Calculated properties

When a neutral Al-on-In antisite in InAlO3 (P63/mmc) (30-atom cell) is calculated with PBE+D3(BJ), the calculated maximum bandgap in the neighbourhood of the Fermi energy is 2.241 eV and the calculated energy separation between the highest filled and lowest empty states is 2.241 eV. We ran HSE03 on SnGe$_{2}$Si$_{3}$N$_{8}$ (Pm, #6) and found that its calculated maximum bandgap in the neighbourhood of the Fermi energy is 3.533 eV and its calculated energy separation between the highest filled and lowest empty states is 3.533 eV. We ran DFT (PBE) on $\mathrm{In_{Zn}}$ in wurtzite ZnSe (1 out of 18) and found that its calculated maximum bandgap in the neighbourhood of the Fermi energy is 1.154 eV and its calculated energy separation between the highest filled and lowest empty states is 0.000 eV. As measured, undoped ZnSe (wurtzite, P63mc) has a band gap of 2.8 eV. We ran HSE06@PBE on LaYNb2O8 (C2) and found that its calculated maximum bandgap in the neighbourhood of the Fermi energy is 5.715 eV and its calculated energy separation between the highest filled and lowest empty states is 5.715 eV. We ran WC on the hafnium zirconium oxide HfZrO$_{4}$ (I4$_{1}$/a, #88) and found that its calculated maximum bandgap in the neighbourhood of the Fermi energy is 4.231 eV and its calculated energy separation between the highest filled and lowest empty states is 4.231 eV. When $\mathrm{In_{Al}}$ (site 1 of 3) in gallium aluminum nitride GaAl$_{3}$N$_{4}$ (Pmc2$_{1}$, #26) (1 out of 12) is calculated with PBEsol0, the calculated maximum bandgap in the neighbourhood of the Fermi energy is 4.964 eV and the calculated energy separation between the highest filled and lowest empty states is 4.964 eV. Measurements on Al0.75Ga0.25N (alloy, wurtzite, P63mc) find a band gap of 5.25 eV (film, 300 K, deep-UV photoluminescence). When $\mathrm{P_{Si}}$ in diamond cubic Si (1 out of 32) is calculated with DFT (PBEsol), the calculated maximum bandgap in the neighbourhood of the Fermi energy is 0.449 eV and the calculated energy separation between the highest filled and lowest empty states is 0.000 eV. As measured, undoped Si (diamond structure, Fd-3m) has a band gap of 1.12 eV. When $\mathrm{Al_{Zn}}$ (site 4 of 4) in magnesium cadmium zinc oxide MgCdZn$_{6}$O$_{8}$ (Cm, #8) (with 16.7% aluminum) is calculated with DFT (PBEsol), the calculated maximum bandgap in the neighbourhood of the Fermi energy is 0.879 eV and the calculated energy separation between the highest filled and lowest empty states is 0.000 eV. We ran PBE0 on WMo3Se8 (P-6m2) and found that its calculated maximum bandgap in the neighbourhood of the Fermi energy is 2.080 eV and its calculated energy separation between the highest filled and lowest empty states is 2.080 eV. We ran DFT (PBEsol) on Bi substituting for Ge in KAlGeO4 (P31c) (1 in 6) and found that its calculated maximum bandgap in the neighbourhood of the Fermi energy is 2.386 eV and its calculated energy separation between the highest filled and lowest empty states is 0.451 eV. We ran DFT (PBEsol) on $\mathrm{Pb_{In}}$ (site 1 of 3) in indium gallium nitride In$_{3}$Ga$_{2}$N$_{5}$ (Cm, #8) (1 out of 9) and found that its calculated maximum bandgap in the neighbourhood of the Fermi energy is 0.373 eV and its calculated energy separation between the highest filled and lowest empty states is 0.000 eV. We ran PBE+D3 on cinnabar (HgS) and found that its calculated maximum bandgap in the neighbourhood of the Fermi energy is 1.212 eV and its calculated energy separation between the highest filled and lowest empty states is 1.212 eV. Experiment gives HgS (P3221) a band gap of 2.1 eV (red HgS). When InGaCdO4 (R3m) is calculated with DFT (PBEsol), the calculated maximum bandgap in the neighbourhood of the Fermi energy is 0.674 eV and the calculated energy separation between the highest filled and lowest empty states is 0.674 eV. When $\mathrm{Te_{I}}$ (site 1 of 2) in Sb$_{2}$SSeI$_{2}$ (P2$_{1}$/m, #11) (with 25% tellurium) is calculated with revPBE, the calculated maximum bandgap in the neighbourhood of the Fermi energy is 1.056 eV and the calculated energy separation between the highest filled and lowest empty states is 0.000 eV. We ran HSE06@PBE on a neutral Se vacancy (site 2 of 3) in Ga4TeSe3 (P3m1) (32-atom cell) (remark: doubtful) and found that its calculated maximum bandgap in the neighbourhood of the Fermi energy is 0.554 eV. We ran HSE06@PBE on a neutral O vacancy (V_{O}) (next to 1 Al and 2 Ga) in Al2 Ga1 In1 O6 (Cm, monoclinic) (cell size N_atoms = 30) and found that its calculated maximum bandgap in the neighbourhood of the Fermi energy is 3.963 eV and its calculated energy separation between the highest filled and lowest empty states is 3.963 eV.